Within PBE+D3(BJ), W<sub>2</sub>SSe<sub>3</sub> (#156) (-1% uniaxial strain along [1-100]) is found to have a static relative permittivity of 13.
Na3VO4 (I-42m) (+0.8% biaxial strain in the (001) plane) was studied in PBEsol, where its static relative permittivity equals 5.
GeSi3O8 (Cmmm) was studied in PBEsol, where its static relative permittivity equals 11.
In the lab, Hf0.5Zr0.5O2 (alloy, Pca21) shows a static permittivity of 33.66 (at 100 kHz, 12 nm ALD ferroelectric film between TiN electrodes, annealed at 500 °C, from butterfly-shaped voltage sweep, capacitance-voltage). ZrHfO<sub>4</sub> (#119) (-1.5% biaxial strain in the (001) plane) was studied in PBEsol, where its static relative permittivity equals 13.
TiSnSi<sub>2</sub>O<sub>8</sub> (#71) was studied in PBEsol, where its static relative permittivity equals 21.
When unstrained AlF3 (R-3c) is measured, the static permittivity is 6. alpha-AlF3 (R-3c) (+1% biaxial strain in the (0001) plane) was studied in PBEsol, where its static relative permittivity equals 5.
As measured, Y2O3 (Ia-3) has a static permittivity of 15 (approximate value). A-type Y2O3 (P-3m1) was studied in PBE, where its static relative permittivity equals 22.
Within PBE+D3(BJ), WMoSe<sub>4</sub> (#187) (+1.5% biaxial strain in the (0001) plane, other dimensions held) (remark: doubtful) is found to have a static relative permittivity of 14.
Within PBE, InGa<sub>3</sub>Al<sub>2</sub>N<sub>6</sub> (#115) (+3% biaxial strain in the (001) plane, other dimensions held) (remark: doubtful) is found to have a static relative permittivity of 12.
Within r2SCAN, Sc<sub>3</sub>In<sub>2</sub>GaN<sub>6</sub> (#146) is found to have a static relative permittivity of 13.
Within PBEsol, Cs<sub>2</sub>SrV<sub>4</sub>O<sub>12</sub> (#123) (at 6 GPa) is found to have a static relative permittivity of 9.
Within PBE, Mg4STe3 (P-4m2) is found to have a static relative permittivity of 8.
Within r2SCAN, ScInN<sub>2</sub> (#123) is found to have a static relative permittivity of 52.
Within PBEsol, MgZnO<sub>2</sub> (#99) (-1.5% uniaxial strain along [001]) is found to have a static relative permittivity of 16.
SiGe3C4 (P-43m) was studied in PBEsol, where its static relative permittivity equals 11.
Hf<sub>4</sub>S<sub>7</sub>Se (#160) was studied in PBE (remark: doubtful), where its static relative permittivity equals 48.
In experiments on LaAlO3 (R-3c), the static permittivity is 24 (single crystal, 300 K, at 10 GHz). Within PBEsol, rhombohedral LaAlO3 (R-3c) is found to have a static relative permittivity of 27.
Li<sub>9</sub>P<sub>2</sub>N (#166) (+3% biaxial strain in the (10-10) plane, other dimensions held) was studied in PBEsol (remark: doubtful), where its static relative permittivity equals 12.
When unstrained RbBr (Fm-3m) is measured, the static permittivity is 4.83 (300 K). Within PBEsol, rubidium bromide (#221) (+6.75% shear strain between [001] and [110]) is found to have a static relative permittivity of 8.
Li3Sb (Fm-3m) (+2.4% biaxial strain in the (111) plane) was studied in PBE, where its static relative permittivity equals 27.
Experiment gives ZnS (F-43m) a static permittivity of 8.32 (experimental value quoted from earlier work). zinc-blende ZnS was studied in PBEsol, where its static relative permittivity equals 9.
Sr<sub>2</sub>HfSnO<sub>6</sub> (#87) was studied in PBE, where its static relative permittivity equals 26.
Experiment gives unstrained GaP (cubic, F-43m) a static permittivity of 11.1. zinc-blende gallium monophosphide (-2% biaxial strain in the (001) plane) was studied in PBE, where its static relative permittivity equals 13.
Measurements on LaYO3 (Pnma) find a static permittivity of 29 (film, La2O3 and Y2O3 combined 1:1). Within r2SCAN, lanthanum yttriate (#164) is found to have a static relative permittivity of 24.